Calculated properties

r²SCAN+rVV10 run on La4Mg3MnBi4 (P-42m) finished: B0 = 51 GPa
r2SCAN meta-GGA run on Ge6N7 (P6/m) finished: B0 = 53 GPa
DFT (PBEsol) run on monoclinic Zr2Ti3N6 (C2/m) finished: B0 = 244 GPa
r2SCAN meta-GGA run on SrMo2O7 (P-1) finished: B0 = 49 GPa
r2SCAN meta-GGA run on PdBi2 (Pa-3) finished: B0 = 80 GPa
r²SCAN+rVV10 run on hexagonal Cd(OH)Cl (P63mc) finished: B0 = 51 GPa
r2SCAN meta-GGA run on Fe4AlSi3 (R3) finished: B0 = 180 GPa
r2SCAN meta-GGA run on monoclinic NiPt6Ga2 (C2/m) finished: B0 = 218 GPa
r²SCAN+rVV10 run on tetragonal CdIn2GeN4 (I-4) finished: B0 = 155 GPa
r²SCAN+rVV10 run on rhombohedral KBa6CaBi3Te3 (R3) finished: B0 = 21 GPa
r²SCAN+U run on hexagonal CuCrO2 (P63/mmc) finished: B0 = 170 GPa [observed: CuCrO2 (3-layer polytype, R-3m): bulk modulus 156 GPa (powder, synchrotron XRD in diamond anvil cell)]
r²SCAN+rVV10 run on LiNiSn (F-43m) finished: B0 = 75 GPa
r2SCAN meta-GGA run on Fe6Ni16Si7 G-phase finished: B0 = 205 GPa
r2SCAN meta-GGA run on Ni2SbAs (Pmmn) finished: B0 = 134 GPa
r²SCAN+rVV10 run on monoclinic HgIn4Te2Se (P2/m) finished: B0 = 46 GPa
r2SCAN meta-GGA run on Heusler LiNi2Ge, treated as non-magnetic finished: B0 = 148 GPa
r2SCAN meta-GGA run on hexagonal ThAgZn (P63/mmc) finished: B0 = 87 GPa
r²SCAN+U run on trigonal Bi2Ni6O9 (P-3) finished: B0 = 30 GPa
r2SCAN meta-GGA run on HfTaC (Pnma) finished: B0 = 213 GPa
r2SCAN meta-GGA run on tetragonal Sc4Zr2Ti3Al19 (P4/mmm) finished: B0 = 100 GPa
r²SCAN+rVV10 run on orthorhombic InTaF8 (Cmmm) finished: B0 = 50 GPa
r2SCAN meta-GGA run on hexagonal MnFe6Ge6 (P6/mmm) finished: B0 = 125 GPa
r²SCAN+U run on MnInPO4 (Pna21) finished: B0 = 33 GPa
r2SCAN meta-GGA run on hexagonal Cu7GaAl6O14 (P63/m) finished: B0 = 186 GPa
r²SCAN+rVV10 run on Cs2LiMgAsTe (P21/m) finished: B0 = 22 GPa
r²SCAN+U run on tetragonal Sr2YFe3O8 (P4/mmm) finished: B0 = 149 GPa
r2SCAN meta-GGA run on tetragonal ScMg2Si2 (P4/mbm) finished: B0 = 74 GPa
r2SCAN meta-GGA run on monoclinic Tl2Ga2Se3S (C2/c) finished: B0 = 24 GPa
r2SCAN meta-GGA run on trigonal PbO2 (P-3m1) finished: B0 = 48 GPa [observed: PbO2 (rutile type, P42/mnm): bulk modulus 175 GPa]
r2SCAN meta-GGA run on rhombohedral Li3Ti3V5Co8Ge8 (R3m) finished: B0 = 173 GPa
r2SCAN meta-GGA run on orthorhombic LiZr2N3 (Immm) finished: B0 = 189 GPa
r²SCAN+U run on cubic Cu3Ga2W2O12 (Pn-3) finished: B0 = 223 GPa